DFT results

Experiment gives GaF3 (R-3c) a volume of 11.77 Å³/atom (293 K, diffraction). PBE gives gallium fluoride (space group R$\bar{3}$c) an average volume per atom of 12 A^3/atom. PBEsol gives LiIn$_2$Ag (space group P4/mmm) an average volume per atom of 19 A^3/atom. PBE predicts that TiNiGe2 (space group Pmn21) has an average volume per atom of 15 A^3/atom. Measurements on YTaO4 (P2/c) find a volume of 12.21 Å³/atom (diffraction). MACE-MPA-0 (machine-learned potential) gives yttrium tantalate (space group P2$_1$) an average volume per atom of 12 A^3/atom. As measured, SrCd2Sb2 (P-3m1) has a volume of 30.04 Å³/atom (diffraction). PBE predicts that SrCd$_2$Sb$_2$ (space group P$\bar{3}$m1) has an average volume per atom of 31 A^3/atom. PET-MAD-S 1.6 (machine-learned potential) predicts that InAu$_2$Bi (space group P$\bar{6}$m2) has an average volume per atom of 24 A^3/atom. As measured, TaNi2 (I4/mmm) has a volume of 13.23 Å³/atom (diffraction). PET-OMat-S (machine-learned potential) predicts that MoSi2-type TaNi$_2$ has an average volume per atom of 13 A^3/atom. In the lab, AuIn2 (Fm-3m) shows a volume of 22.91 Å³/atom (diffraction). PBEsol gives blue gold (AuIn$_2$) an average volume per atom of 23 A^3/atom. PET-MAD-S 1.6 (machine-learned potential) predicts that NbWO$_4$ (space group Cmmm) has an average volume per atom of 11 A^3/atom. In the lab, GaP (F-43m) shows a volume of 20.24 Å³/atom (diffraction). PET-OMat-S (machine-learned potential) predicts that wurtzite gallium phosphide has an average volume per atom of 21 A^3/atom. MACE-MPA-0 (machine-learned potential) predicts that PtCoNi$_2$Si$_4$ (space group Pm) has an average volume per atom of 13 A^3/atom. Experimentally, SiC (24-layer polytype, R3m) has a volume of 10.37 Å³/atom (diffraction). PBEsol+D3(BJ) gives silicon carbide (space group P$\bar{6}$m2) an average volume per atom of 11 A^3/atom. PBE gives WTiN$_2$ (space group P$\bar{3}$m1) an average volume per atom of 10 A^3/atom. PBE+D3(BJ) gives Ga4Te3Se (space group P3m1) an average volume per atom of 29 A^3/atom. GFN1-xTB (tight binding) gives ordered Sn$_{0.125}$Si$_{0.875}$ (space group Pmm2) an average volume per atom of 23 A^3/atom. PET-MAD-S 1.6+D3(BJ) (machine-learned potential) gives BiSbSTe$_2$ (space group R3m) an average volume per atom of 31 A^3/atom.